Crystal & Symmetry & Case & experimental value & Functional & Remark & Result \\
\hline
Zr2CN & P4/mmm, tetragonal & - & - & r2SCAN+SOC & - & calculated bandgap 0.00 eV \\
ordered Ga0.5Al0.5P0.5Sb0.5 & P3m1, trigonal & (0001) in-plane biaxial strain of +2% & - & PBE+D3(BJ) & - & strain-induced change in total energy 7.909 meV per atom; mean in-plane stress σ∥ (positive = tensile) 2.517 GPa \\
cubic barium zirconate & - & (001) in-plane biaxial strain of +1.5% & unstrained BaZrO3 (Pm-3m): band gap = 5.02 eV (powder, diffuse reflectance) & PBE0 & - & calculated bandgap 5.28 eV \\
CoCuAl & F-43m, cubic & - & - & LAK & doubtful: it includes the strain energy of another functional's geometry & formation enthalpy 0.35 eV per atom \\
Mg6S3SeTe2 & Pmm2, orthorhombic & - & - & PBEsol & - & formation enthalpy -1.15 eV per atom \\
ordered Ba0.5Sr0.5ZrO3 & Fm-3m, cubic & - & - & PBEsol & - & a-axis lattice constant 8.317 angstrom; ρ_calc 5.811 g/cm3; average distance from each atom to its closest neighbor 2.252 angstrom; distance from strontium to the closest atom in its first coordination shell 2.941 angstrom; distance from Sr to its farthest first-shell neighbor 2.941 angstrom \\
ZrCl4 & P2/c & +2.4% biaxial strain in the (010) plane & - & PBE+D3(BJ) & - & lowest optical-branch frequency at the BZ center (negative for an imaginary mode) 36.89 cm^-1; direction-averaged optical dielectric constant 3.272; isotropically averaged refractive index n(λ → ∞) 1.809 \\
HfCoNiSi2 & I-4m2 & +1.5% uniaxial strain along [001] & - & PBE & - & a-axis lattice constant 3.715 angstrom; cell length c 9.841 angstrom; ρ_calc 8.616 g/cm3; average distance from each atom to its closest neighbor 2.386 angstrom; distance from cobalt to the closest atom in its first coordination shell 2.264 angstrom; distance from Co to its farthest first-shell neighbor 2.264 angstrom \\
ordered Sn0.625Ge0.375 & Cm, monoclinic & - & - & r2SCAN & - & a-axis lattice constant 16.30 angstrom; b-axis lattice constant 4.403 angstrom; cell length c 7.630 angstrom; ρ_calc 5.543 g/cm3; average distance from each atom to its closest neighbor 2.635 angstrom; lattice parameter β (conventional cell) 117.4 ° \\
silicon diselenide (SiSe2) & Ibam, orthorhombic & - & SiSe2 (phase not stated): band gap = 2.4 eV & GW (G0W0 from PBE) & - & calculated bandgap 2.82 eV \\
In3ScO6 & R3, rhombohedral & - & - & PBE & - & calculated bandgap 2.01 eV \\
Nowotny–Juza lithium zinc phosphide & - & - & volume = 16.08 Å³/atom (diffraction) & PBEsol & - & V/N 15.2 Å^3/atom \\
RuCoNi & P3m1, trigonal & (0001) in-plane biaxial strain of +2% & - & PBEsol & - & V/N 11.9 Å^3/atom \\
Cu2AsF & P-4m2, tetragonal & - & - & PBE+D3(BJ) & doubtful: it relaxed to a cell whose proportions differ from the given one's by over 8% & V/N 14.7 Å^3/atom \\
Au10CdSn & C2, monoclinic & ε_biax = +1.5% in the (001) plane, all other strains zero & - & PBE & - & calculated bandgap 0.00 eV \\
SrGa2P2 & P63/mmc & - & - & vdW-DF-C09 & - & Voigt–Reuss–Hill shear modulus 45.39 GPa; aggregate Young's modulus Y (VRH) 110.3 GPa; stiffness matrix element C11 126.0 GPa; stiffness matrix element C12 34.14 GPa; stiffness matrix element C13 33.63 GPa; stiffness matrix element C33 125.1 GPa \\